KO3Br (R3m), +2.4% biaxial strain in the (0001) plane by SevenNet-0 (machine-learned potential) → mean atomic volume 18.9 Å³/atom; vs expt.: unstrained KO3Br (R3m): volume = 16.95 Å³/atom (diffraction)
α-B (R-3m) by r2SCAN → cell parameter a 4.900 Å, c-axis lattice parameter 12.52 Å, mass density 2.483 g/cm^3, mean distance to the closest neighbouring atom 1.720 Å; vs expt.: a = 4.908, c = 12.567 Å (α-rhombohedral); B (amorphous): density = 2.37 g/cm³ (293 K)
TiP-type ZrAs, -1% biaxial strain in the (0001) plane by PBEsol → mean atomic volume 19.6 Å³/atom; vs expt.: unstrained ZrAs (P63/mmc): volume = 20.16 Å³/atom (diffraction)
HfTi2CN2 (I4/mmm) by LDA → E_form -1.73 eV/atom
A15 V3Ge by PBEsol → mean atomic volume 13.0 Å³/atom; vs expt.: volume = 13.69 Å³/atom (diffraction)
PdNa2H2 (I4/mmm) by PBEsol → mean atomic volume 14.0 Å³/atom
Al3RhCo2 (P-3m1) by PET-OMAD-S (machine-learned potential) → polycrystalline shear wave velocity 3.751 km/s, Debye temperature from elastic constants 544.2 K
PtMo (Pmma) by revTPSS → avg. Fermi velocity vF 3.853 10⁵ m/s